DFT results

r2SCAN predicts that NiCu in Cmmm (remark: doubtful: it includes the strain energy of another functional's geometry) has an energy of formation of 0.09 eV/atom.
MACE-MPA-0 (machine-learned potential) predicts that H2ZnSiO4 in Pm has an energy of formation of -1.81 eV/atom.
PET-OMat-S (machine-learned potential) gives orthorhombic BaSrZr2O6 in Pmm2, orthorhombic (-3% uniaxial strain along [100]) a volume of 14.7 Å³/atom.
PBE gives orthorhombic NbMnB2 in Amm2, orthorhombic (spins ferromagnetic) a density of states within about 0.4 eV of the Fermi level of 0.513 states/eV per atom, a spin polarisation near the Fermi level of 29.73 % and a largest spin moment on one atom of 1.937 μB.
optB88-vdW predicts that Au2In in Amm2 (-3% biaxial strain in the (001) plane) has a density of states within about 0.2 eV of the Fermi level of 0.270 states/eV per atom.
r²SCAN+rVV10 gives monoclinic RuO4 in C2/c, monoclinic (at 2 GPa) a mean electron mass of 2.55 m_e.
LDA predicts that a sheet of In2SeS (remark: doubtful) has an ionization energy of 6.47 eV.
PBE gives B2 ZrCo in Pm-3m, cubic a mean Fermi velocity of 4.113 10⁵ m/s, a spin polarisation near the Fermi level of 33.72 % and a largest spin moment on one atom of 1.056 μB.
PBE predicts that trigonal Cd3HgS3Se in P3m1, trigonal has a shear modulus (Hill average) of 15.81 GPa, a Young's modulus (Hill average) of 42.93 GPa, an elastic constant C11 of 72.96 GPa, an elastic constant C12 of 42.09 GPa, an elastic constant C13 of 35.42 GPa and an elastic constant C33 of 81.75 GPa.
PBE predicts that hexagonal MoReS4 in P-6m2, hexagonal has a net moment of 0.06 μB/atom.
LDA gives an atomically thin sheet of SnPtSe4 an electron affinity of 4.96 eV.
PBEsol gives α-WC a volume of 10.3 Å³/atom. Experiment gives it a volume of 10.32 Å³/atom (diffraction).
PET-OMat-S (machine-learned potential) gives cubic Sr2TiSnO6 in Fm-3m, cubic (on the lattice of Sr2ZrSnO6) a lowest optical phonon at the zone centre (negative if imaginary) of -106.7 cm⁻¹.
r2SCAN predicts that tetragonal KCu4Se3 in P4/mmm, tetragonal (+2.4% uniaxial strain along [100], other dimensions held) has a density of states within about 0.2 eV of the Fermi level of 0.438 states/eV per atom, an energy relative to the unstrained cell of 2.410 meV/atom and a uniaxial stress, positive in tension of 1.779 GPa.
SevenNet-l3i5 (machine-learned potential) predicts that rhombohedral CuBiO3 in R-3c, rhombohedral has a shear modulus (Hill average) of 34.90 GPa, a Young's modulus (Hill average) of 92.91 GPa, an elastic constant C11 of 190.6 GPa, an elastic constant C12 of 124.1 GPa, an elastic constant C13 of 68.91 GPa and an elastic constant C33 of 74.99 GPa.
PBEsol gives monoclinic ZrNbSi2 in P21/m, monoclinic a density of 6.174 g/cm³, a mean distance to the nearest neighbour of 2.540 Å, a lattice constant a of 5.154 Å, a lattice constant b of 3.744 Å, a lattice constant c of 6.701 Å and a β of the conventional cell of 91.35 °.